DFT results

CsYP4O12 in P21/c, #14 was studied in DFT-r2SCAN, where its average Cs Bader charge equals 0.91 e, its average Y Bader charge equals 2.41 e, its average P Bader charge equals 3.87 e and its average O Bader charge equals -1.57 e.
Sr2I3Cl in C2/m, #12 was studied in r2SCAN+rVV10, where its conduction-band density-of-states effective mass equals 1.3 m_e, its Nc at 300 K equals 3.7e+19 per cm³, its energy distance from the lowest conduction band to the next equals 0.51 eV, its mh equals 2.2 m_e, its hole DOS mass mdh equals 2.5 m_e and its effective density of states in the valence band at 300 K equals 1e+20 per cm³.
Within DFT-r2SCAN, Ir2Al5 in P63/mmc, #194 is found to have a 400–700 nm absorption cross section per volume of a sphere in water in the small-particle limit of 12 μm²/μm³ and a 700–1350 nm absorption cross section per volume of a sphere in water in the small-particle limit of 5.3 μm²/μm³.
Fe2Sn in Pnma, #62 was studied in DFT-r2SCAN, where its average volume per atom equals 15.0 Å³/atom. Experimentally, Fe2Sn (P63/mmc) has a volume of 13.45 Å³/atom (diffraction).
Ba2NAt in R-3m, #166 was studied in r2SCAN+rVV10, where its effective hole mass parallel to the ab plane equals 1.6 m_e and its hole eff. mass (c direction) equals 3.1 m_e.
Y2Ni3RuGa4 in P-4m2, #115 was studied in DFT-r2SCAN, where its shear modulus G equals 40.7 GPa, its elastic modulus equals 110 GPa, its Poisson's ratio (μ) equals 0.35, its theoretical density equals 7.43 g/cm3, its bulk modulus B equals 126 GPa and its elastic anisotropy (universal index) equals 0.29.
Mg2Cu3Al in P63/mmc was studied in DFT-r2SCAN, where its L* value equals 87, its a* value equals -3, its CIE b* equals 0.00 and its metric chroma C*ab equals 3.
HoNiAl4 in Cmcm, #63 was studied in DFT-r2SCAN, where its 400–700 nm absorption cross section per volume of a sphere in water in the small-particle limit equals 12 μm²/μm³ and its 700–1350 nm absorption cross section per volume of a sphere in water in the small-particle limit equals 4.6 μm²/μm³.
YCuS2 in R-3m, #166 was studied in r2SCAN+rVV10 shifted to the HSE06 gap, where its index of refraction at 589 nm for light polarized perpendicular to the c-axis equals 2.28 and its refractive index for 589 nm light polarised parallel to the c-axis equals 2.45.
Bi2SiO5 in C2/c, #15 was studied in DFT-r2SCAN, where its Si–O nearest-neighbor distance equals 1.62 Å and its Bi–O nearest-neighbor distance equals 2.21 Å.
Within DFT-r2SCAN, NbVMo2 in Pmma, #51 is found to have a plasma frequency of 7.15 eV, a vF,rms of 7.04 ×10⁵ m/s, a ρ·λ of 7.32 ×10⁻¹⁶ Ω m², a minimum plasma frequency of 5.95 eV, a plasma frequency along the direction where it is highest of 7.93 eV and a best-axis ρλ of 6.05 ×10⁻¹⁶ Ω m².
Within DFT-r2SCAN, CaMgPdAg in F-43m, #216 is found to have a plasma frequency of 6.61 eV, a vF,rms of 9.46 ×10⁵ m/s and a ρ·λ of 10.8 ×10⁻¹⁶ Ω m².
Within r2SCAN+rVV10, LaAgTe2 in P-421m, #113 is found to have a VBM-referenced center of mass of the occupied Te 5s partial DOS of -10.48 eV, a 5p-projected electron count per Te site in the occupied bands of 4.6 and a VBM-referenced center of mass of the occupied Te 5p partial DOS of -2.04 eV.
Within DFT-r2SCAN, Y2ThRu3 in P-3m1, #164 is found to have a mean imaginary part of the interband dielectric function from 800 to 2500 nm of 32.
Within r2SCAN+rVV10, C13H15NO3 in P-1, #2 is found to have an average QTAIM atomic volume of C of 9.0 Å3, an average QTAIM atomic volume of H of 6.2 Å3, an average QTAIM atomic volume of O of 16.2 Å3 and an average QTAIM atomic volume of N of 14.0 Å3.
Within DFT-r2SCAN, EuHfO3 in Imma is found to have a theoretical energy band gap of 0.33 eV.